Computed values

* Al1 Bi3 Sc2 (space group P6̄m2): r2SCAN (remark: doubtful: it includes the strain energy of another functional's geometry) enthalpy of formation -0.4 eV/atom
* Si9 Sn1 (space group I4̄m2): PET-OMAD-S (machine-learned potential) enthalpy of formation 0.1 eV/atom
* β-silicon nitride, P63/m symmetry prior to optimization: SevenNet-l3i5 (machine-learned potential) enthalpy of formation -1.1 eV/atom; vs lab value: formation enthalpy = -828 kJ/mol (powder, 298.15 K, fluorine combustion calorimetry)
* Au1 O2 Sb1 (space group P4mm): PBE+D3(BJ) (remark: doubtful) enthalpy of formation -0.4 eV/atom